Calculated properties

According to PET-OMat-S (machine-learned potential), Li2ZnTiH8 (#2) (uniaxial strain ∥ [001]: +3%) (remark: doubtful: it relaxed to a cell whose proportions differ from the given one's by over 8%) has a volume of 9.8 Å^3/atom. According to MACE-MPA-0+D3(BJ) (machine-learned potential), CsRbPt3S4 (#42) has a volume of 24.2 Å^3/atom. At the PET-OMat-S (machine-learned potential) level, Ir3Ni2Si10 (I4/mmm) shows a volume of 14.7 Å^3/atom. At the PBE level, Ca2CrO4 (#139) shows a volume of 11.9 Å^3/atom. At the SevenNet-l3i5 (machine-learned potential) level, Ca2In2O5 (#46) shows a volume of 14.7 Å^3/atom. At the PBEsol level, CaPbNb2O6 (#123) shows a volume of 12.9 Å^3/atom. Experiment gives Si (Fd-3m) a volume of 20.02 Å³/atom (298 K, diffraction). At the Tersoff (force field) level, Si (C2/m) shows a volume of 21.0 Å^3/atom. Experimentally, unstrained Si3N4 (P31c) has a volume of 10.49 Å³/atom (diffraction). At the GFN1-xTB (tight binding) level, alpha-Si3N4 (P31c) (-1% biaxial strain in the (0001) plane) shows a volume of 11.3 Å^3/atom. According to PBEsol, TiRuPb (P-62m) (at 2 GPa) has a volume of 17.9 Å^3/atom. When MgO (Fm-3m) is measured, the volume is 9.31 Å³/atom (296 K, diffraction). At the r²SCAN+D3(BJ) level, MgO (Fm-3m) shows a volume of 9.2 Å^3/atom. In experiments on unstrained ZrO2 (Pca21), the volume is 11.28 Å³/atom (diffraction). According to PET-MAD-S 1.6+D3(BJ) (machine-learned potential), ZrO2 (#29) (+3% isotropic strain within the (100) plane) has a volume of 11.7 Å^3/atom. Measurements on SrSnO3 (Pnma) find a volume of 13.13 Å³/atom (diffraction). According to LDA, tetragonal SrSnO3 has a volume of 13.1 Å^3/atom. According to MACE-MPA-0 (machine-learned potential), Ba4InNbO8 (C2/m) has a volume of 17.3 Å^3/atom. At the PBE level, In2BAlN4 (#8) shows a volume of 12.1 Å^3/atom. In the lab, CeVO4 (I41/amd) shows a volume of 14.83 Å³/atom (diffraction). At the SevenNet-l3i5 (machine-learned potential) level, zircon-type CeVO4 shows a volume of 14.6 Å^3/atom. At the PBE+D3(BJ) level, AuLi (P63/mmc) shows a volume of 17.3 Å^3/atom. At the PBE level, Pd2Ge (#194) (at 10 GPa) shows a volume of 14.5 Å^3/atom. According to PBEsol, ordered In0.5Ga0.5N (#156) has a volume of 13.4 Å^3/atom. As measured, NbN (Fm-3m) at ambient pressure has a volume of 10.52 Å³/atom (diffraction). At the PBEsol level, NbN (Fm-3m) (at 4.5 GPa) shows a volume of 10.4 Å^3/atom. When Mg2Sn (Fm-3m) is measured, the volume is 25.73 Å³/atom (diffraction). According to SevenNet-l3i5 (machine-learned potential), Ni2In-type Mg2Sn has a volume of 23.2 Å^3/atom. At the PBE level, CuCo2AlO4 (#12) (-1.5% isotropic strain within the (001) plane) shows a volume of 10.1 Å^3/atom. According to PET-OMAD-S (machine-learned potential), ScBN2 (#156) has a volume of 10.0 Å^3/atom. At the MACE-MPA-0 (machine-learned potential) level, RbAgCuBr4 (#131) shows a volume of 36.2 Å^3/atom. Experiment gives unstrained WC (P-6m2) a volume of 10.32 Å³/atom (diffraction). At the PET-OMAD-S (machine-learned potential) level, δ-WC (+3% isotropic strain within the (0001) plane) shows a volume of 10.8 Å^3/atom. At the PBE level, Tm2Mn2In (#127) shows a volume of 21.1 Å^3/atom. At the WC level, MnFe2CoNi8 (#47) shows a volume of 10.7 Å^3/atom. At the PBE level, LaGdV2O6 (#123) (at 4 GPa) (remark: not the ground state) shows a volume of 11.3 Å^3/atom. According to GFN1-xTB (tight binding), Al4P3As (R3m) (-1% uniaxial strain along [1-100]) has a volume of 21.4 Å^3/atom. At the PBE level, γ-TiAl (#123) shows a volume of 16.2 Å^3/atom. At the SevenNet-0 (machine-learned potential) level, ordered Sn0.25Si0.75O2 (#65) (chemically ordered, Cmmm) shows a volume of 9.1 Å^3/atom. At the r²SCAN+D3(BJ) level, ordered W0.5Mo0.5Se0.75Te1.25 (#6) shows a volume of 24.0 Å^3/atom. Experimentally, NaMnF3 (Pnma) has a volume of 12.76 Å³/atom (diffraction). According to PBE, NaMnF3 (#221) (remark: not the ground state) has a volume of 14.7 Å^3/atom.